| formula | symmetry | functional | r2SCAN gap without the coupling [eV] | expt. |
|---|---|---|---|---|
| KLiN2H4S2O6 | P21 | r2SCAN | 6.16 | - |
| Rb2Cd(CO3)2 | R-3m | r2SCAN | 3.39 | - |
| ordered CaAs0.5P0.5 | P-6m2 | r2SCAN | 0.24 | - |
| orthorhombic Bi4Ti3O12 | Aea2 | r2SCAN | 2.91 | band gap = 3.33 eV (orthorhombic layered perovskite (Aurivillius), powder, UV-vis diffuse reflectance spectroscopy) |